Task: estimate the DFT (PBE) result for In₂AgIrBa (I4mm).
Answer: electronic DOS in a window of about ±0.2 eV centered on the Fermi energy 0.577 states/eV per atom

Q: What does MACE-MPA-0+D3(BJ) (machine-learned potential) give for ordered GeS₁.₅Se₀.₅ (P3m1) (on the lattice of Sn2S3Se)?
A: The bulk modulus K is 9 GPa.

Q: What does PET-OMat-S (machine-learned potential) give for wurtzite indium arsenide (remark: without LO-TO splitting)?
A: The highest-frequency Γ mode without LO–TO splitting is 199 cm⁻¹.
In the lab, InAs (P63mc) shows a highest zone-centre phonon of 217.2 cm⁻¹ (nanostructure, 78 K, Raman scattering).

Task: estimate the DFT (PBEsol) result for TiSiN₂O (Cc) (remark: doubtful).
Answer: conduction-band effective mass 4.55 mₑ

Q: What does r2SCAN+rVV10 give for Nb₂Hf₃O₁₀ (I4/mmm) (+2.4% biaxial strain in the (001) plane) (remark: doubtful: the average over energy may be far from the value at the Fermi level itself, and can even change the other way)?
A: The electronic DOS in a window of about ±0.4 eV centered on the Fermi energy is 0.511 states/eV per atom.

Task: estimate the mBJ result for GaAuGeSe₄ (I-4).
Answer: conduction-band effective mass 0.17 mₑ

Task: estimate the DFT (PBEsol) result for In₂Sc₂YN₅ (R3m) (-1% biaxial strain in the (0001) plane).
Answer: a-axis length 3.261 Å, cell parameter along the c axis 39.64 Å, calculated density 6.527 g/cc, mean nearest-neighbour distance 2.278 Å, shortest bond length from Sc to its first coordination sphere 2.238 Å and maximum first-shell bond length around scandium 2.286 Å

Q: What does DFT (PBE) give for In₃N₂P (P3m1)?
A: The electronic DOS in a window of about ±0.4 eV centered on the Fermi energy is 0.075 states/eV per atom.

Q: What does optB88-vdW give for Ti2S3Se (P3m1)?
A: The electronic DOS in a window of about ±0.2 eV centered on the Fermi energy is 0.195 states/eV per atom.

Q: What does MACE-MPA-0+D3(BJ) (machine-learned potential) give for γ-indium monoselenide?
A: The volume is 30.2 Å^3/atom.

Q: What does GFN1-xTB (tight binding) give for Al₃Ga₂P₃As₂ (Cm)?
A: The polycrystalline shear modulus in the Voigt-Reuss-Hill approximation is 35.04 GPa and the E_VRH is 89.36 GPa.

Q: What does GFN1-xTB (tight binding) give for GeSi₃C₃Sn (P3m1) (-0.75% biaxial strain in the (10-10) plane)?
A: The electronic DOS in a window of about ±0.2 eV centered on the Fermi energy is 0.130 states/eV per atom, the total energy per atom referenced to zero strain is 1.438 meV/atom and the mean in-plane stress (negative in compression) is -2.275 GPa.

Q: What does HSEsol give for AlBiO₃ (I4/mcm) (on the lattice of InAlO3)?
A: The theoretical direct band gap is 2.974 eV.

Task: estimate the GLLB-SC result for Al4Te2SeS (P3m1) (+2% uniaxial strain along [1-100]).
Answer: theoretical direct band gap 2.546 eV

Q: What does DFT (PBEsol) give for NbZrBaKO₆ (F-43m) (-0.8% biaxial strain in the (001) plane)?
A: The calculated density is 5.605 g/cc, the mean nearest-neighbour distance is 2.171 Å, the shortest bond length from Ba to its first coordination sphere is 2.870 Å, the maximum first-shell bond length around barium is 2.887 Å and the perpendicular strain ε_⊥ along the (001) normal is 0.383 %.

Q: What does DFT (PBE) give for NiLa₂S₄ (I4/mmm) (-2% uniaxial strain along [001])?
A: The average transverse strain is 0.491 %.

Q: What does DFT (PBEsol) give for SnBaO₂S (P4/mmm)?
A: The formation energy is -1.66 eV/atom.

Task: estimate the SevenNet-0 (machine-learned potential) result for SnPbO₂Te (I4mm).
Answer: volume 20.1 Å^3/atom

Task: estimate the WC result for Pb₃Ba (Pm-3m).
Answer: theoretical electronic band gap 0.00 eV
In experiments on Pb3Ba (R-3m), the band gap is 0 eV (a metal, no gap).

Task: estimate the r2SCAN meta-GGA result for V₃ScAs₅ (P-62m) (at 6 GPa).
Answer: electronic DOS in a window of about ±0.2 eV centered on the Fermi energy 0.484 states/eV per atom, spin polarization near E_F 20.10 % and largest single-site spin moment (m_max) 1.342 Bohr magnetons

Q: What does DFT (PBE) give for Cr3B4 (Immm)?
A: The electronic DOS in a window of about ±0.2 eV centered on the Fermi energy is 0.669 states/eV per atom.

Q: What does DFT (PBE) give for Rh₉Mn₃Tm₂As₇ (P-6)?
A: The a-axis length is 10.01 Å and the cell parameter along the c axis is 3.850 Å.

Q: What does HSE06 hybrid DFT give for SnTiPb₂O₆ (P4/mmm)?
A: The theoretical electronic band gap is 3.02 eV.

Task: estimate the PBE0@PBE result for NaZnF₃ (sodium zinc fluoride) (Pnma).
Answer: theoretical direct band gap 7.247 eV

Q: What does r2SCAN meta-GGA give for ordered W₀.₇₅Mo₀.₂₅O₃ (I4mm) (at 12 GPa) (remark: doubtful)?
A: The conduction-band effective mass is 0.26 mₑ.

Task: estimate the DFT-LDA result for Na2GeO3 (Cmc21).
Answer: hole effective mass (harmonic mean over directions) 3.275 mₑ

Task: estimate the WC result for cubic lead titanate (at 12 GPa) (remark: doubtful).
Answer: conduction-band effective mass 0.62 mₑ

Q: What does WC give for Cd4SSeTe2 (R3m) (remark: doubtful: it includes the strain energy of another functional's geometry)?
A: The formation energy is -0.44 eV/atom.

Task: estimate the HSE06@PBE result for ordered In₀.₁₂₅Al₀.₈₇₅N (P3m1) (+2% biaxial strain in the (10-10) plane).
Answer: theoretical electronic band gap 2.33 eV

Q: What does DFT (PBEsol) give for Ge₂NPO (Cc) (+3.6% biaxial strain in the (001) plane)?
A: The volume is 17.5 Å^3/atom.

Q: What does DFT (PBE) give for AlGa₅P₅As (Cm) (at 1.5 GPa)?
A: The volume is 21.4 Å^3/atom.

Q: What does r2SCAN meta-GGA give for ordered Ge₀.₂₅Si₀.₇₅ (C2/m) (at 4 GPa) (remark: without LO-TO splitting)?
A: The highest-frequency Γ mode without LO–TO splitting is 531 cm⁻¹.
Measurements on Ge0.25Si0.75 (diamond-type random alloy, Fd-3m) find a highest zone-centre phonon of 502 cm⁻¹ (film, 300 K, Raman scattering).